LiScTe2 [R3m, no. 160] was studied in SevenNet-0 (machine-learned potential) (remark: without LO-TO splitting), where its highest zone-center phonon equals 280 cm-1. Within MACE-MPA-0+D3(BJ) (machine-learned potential), Li2TaAsO6 [R-3] is found to have a lowest optical phonon at the zone centre (negative if imaginary) of -78.74 cm⁻¹. Within DFT (PBEsol), CaSc2ZrO6 [I-42m] is found to have a volume of 12.0 Å³/atom. Within DFT (PBEsol), NbWNiSi6 [I4mm, no. 107] is found to have a density of states within about 0.2 eV of the Fermi level of 0.227 states/eV per atom. Mn4Sb2O9 [Pbam, no. 55] was studied in PBE+U, where its formation energy equals -1.84 eV/atom. Within DFT (r2SCAN), Pb2FeNbO6 [Fm-3m, no. 225] (at 5 GPa) is found to have a largest spin moment on one atom of 4.128 μB. When PbFe0.5Nb0.5O3 (alloy, rhombohedral perovskite, R3) at ambient pressure is measured, the ordered moment is 2.55 μB (polycrystal, for Fe, 4.2 K, neutron diffraction). SiO2 [P6222] (-4.5% uniaxial strain along [1-100], other dimensions held) was studied in DFT (PBEsol), where its calculated smallest direct gap equals 5.747 eV. As measured, unstrained SiO2 (P42/mnm) has an optical gap of 8.75 eV (single crystal, 290 K, optical absorption threshold). Within optB88-vdW, HfZrO4 [P-4m2, no. 115] is found to have a lowest optical phonon at the zone centre (negative if imaginary) of 61.08 cm⁻¹. Within optB88-vdW, GaAl2BN4 [Cm] (remark: doubtful: it includes the strain energy of another functional's geometry) is found to have a formation energy of -0.85 eV/atom. Within optB88-vdW, CsKHCl [P4mm, no. 99] (uniaxial strain ε = +1.2% along [001]) is found to have a hole mass (harmonic mean over directions) of 1.319 m_e, an energy relative to the unstrained cell of 0.369 meV/atom and a uniaxial stress, positive in tension of 0.302 GPa. Within SevenNet-l3i5 (machine-learned potential), SiC [P3m1, no. 156] is found to have a volume of 11.0 Å³/atom. Experiment gives SiC (R3m) a volume of 10.35 Å³/atom (diffraction). MoSSe [P-6m2] (-1.5% uniaxial strain along [11-20], other dimensions held) was studied in HSEsol, where its calculated smallest direct gap equals 1.533 eV. Ir2PtNiSi4 [Pm, no. 6] (-1% isotropic strain within the (100) plane) was studied in DFT (r2SCAN), where its lattice constant a equals 5.423 Å, its lattice constant b equals 3.440 Å, its lattice constant c equals 5.921 Å, its density equals 11.28 g/cm³, its mean distance to the nearest neighbour equals 2.367 Å and its shortest distance from Ir to its first shell of neighbours equals 2.345 Å. Within DFT (PBE), Ho2TbCr2Ge2 [Pbcm, no. 57] is found to have a volume of 21.5 Å³/atom. Within SevenNet-0 (machine-learned potential), SiP2O7 [P63/m] (+3% biaxial strain in the (0001) plane, other dimensions held) (remark: without LO-TO splitting) is found to have a highest zone-center phonon of 1166 cm-1. As measured, unstrained SiP2O7 (cubic, Pa-3) has a highest zone-centre phonon of 1234 cm⁻¹ (polycrystal, Ag mode, Raman spectroscopy). Ca2Hf2GeCl5 [Immm] was studied in PET-OMat-S (machine-learned potential) (remark: without LO-TO splitting), where its highest zone-center phonon equals 288 cm-1. Within MACE-MPA-0 (machine-learned potential), K4ZnP2 [R-3m, no. 166] is found to have a volume of 34.2 Å³/atom. Experimentally, it has a volume of 34.53 Å³/atom (diffraction). Within B3LYP, ScInN2 [P3m1, no. 156] is found to have a calculated smallest direct gap of 2.955 eV. Within PBE+D3(BJ), ZrI4 [P2/c, no. 13] (uniaxial strain ε = +2.4% along [100]) is found to have a volume of 40.2 Å³/atom. Co2Cu2InGa [P-6m2] was studied in MACE-MPA-0 (machine-learned potential), where its formation energy equals 0.09 eV/atom. Within DFT-LDA, Li2PtH4 [I4/mmm] is found to have a hole mass (harmonic mean over directions) of 1.007 m_e. Sc5N4P [R-3m, no. 166] (+4.5% biaxial strain parallel to (11-20), zero out-of-plane strain) was studied in DFT (PBE), where its density of states within about 0.2 eV of the Fermi level equals 0.188 states/eV per atom, its energy relative to the unstrained cell equals 57.02 meV/atom and its mean in-plane stress, positive in tension equals 14.45 GPa. Within MACE-MPA-0 (machine-learned potential), Si2N2O [Cmc2_1, no. 36] is found to have a volume of 12.2 Å³/atom. In the lab, it shows a volume of 11.81 Å³/atom (diffraction). Mg3B2O6 [Pnnm, no. 58] (-1.5% isotropic strain within the (010) plane) was studied in PET-OMat-S (machine-learned potential), where its energy relative to the unstrained cell equals 4.354 meV/atom and its mean in-plane stress, positive in tension equals -4.986 GPa. Within DFT-LDA, TiSnS4 [Imma] is found to have a formation energy of -1.00 eV/atom. Within DFT (PBEsol), WMoMnB2 [Cmmm, no. 65] is found to have a formation energy of -0.49 eV/atom. Within PBE0@PBE, SnHfO4 [Cmmm, no. 65] is found to have a calculated band gap of 4.89 eV. ZrTi3O8 [P3m1, no. 156] was studied in DFT (PBE), where its calculated smallest direct gap equals 3.381 eV. NbTi3Si2Ge2 [Pmm2, no. 25] (-0.8% isotropic strain within the (001) plane) was studied in DFT (r2SCAN), where its longest distance from Si to its first shell of neighbours equals 2.980 Å and its strain normal to the (001) plane equals 0.765 %. Mo2S3Se [P3m1, no. 156] was studied in PET-OMat-S (machine-learned potential) (remark: doubtful: it includes the strain energy of another functional's geometry), where its formation energy equals -0.82 eV/atom. Within DFT (PBE), HfSiC2 [P3m1, no. 156] is found to have an electron effective mass of 0.78 m_e. Within DFT (PBEsol), fcc Cu (uniaxial strain ε = -0.8% along [110]) is found to have a density of states within about 0.2 eV of the Fermi level of 0.298 states/eV per atom, a mean Fermi velocity of 10.87 10⁵ m/s, an energy relative to the unstrained cell of 0.415 meV/atom and a uniaxial stress, positive in tension of -1.556 GPa.